DFT results

Au3Cu5Sn8 (Pm, No. 6) by PBEsol -> average volume per atom 19.9 Å^3/atom
CsCl-type YZn by WC -> average volume per atom 21.8 Å^3/atom [experiment: volume = 22.56 Å³/atom (diffraction)]
GeSi2O6 (C222) by PBEsol -> average volume per atom 14.9 Å^3/atom
ZrAs2 (Pnma) by PBE -> average volume per atom 19.4 Å^3/atom [experiment: volume = 18.87 Å³/atom (diffraction)]
ordered In0.5Ga0.5S (R3m, No. 160) by PBE+D3(BJ) -> average volume per atom 23.7 Å^3/atom
NaH6TeO6F (R3, No. 146) by PBE -> average volume per atom 9.7 Å^3/atom
GaAl3N4 (P-43m), +2% biaxial strain in the (001) plane by PBE -> average volume per atom 11.1 Å^3/atom
HgZn3S3Te (Cm), +1.5% uniaxial strain along [001] by MACE-MPA-0 (machine-learned potential) -> average volume per atom 24.1 Å^3/atom
double perovskite Ba2YbRuO6 by PBEsol -> average volume per atom 14.0 Å^3/atom
Sn2SiGe3 (Imm2, No. 44), (001) in-plane biaxial strain of +0.5% by PBEsol -> average volume per atom 26.2 Å^3/atom
Zn6S5Se (P-4m2), +3% uniaxial strain along [110] by PET-OMat-S (machine-learned potential) -> average volume per atom 20.9 Å^3/atom
AgInNb2O7 (I-4m2), at 2.5 GPa by PBEsol -> average volume per atom 13.7 Å^3/atom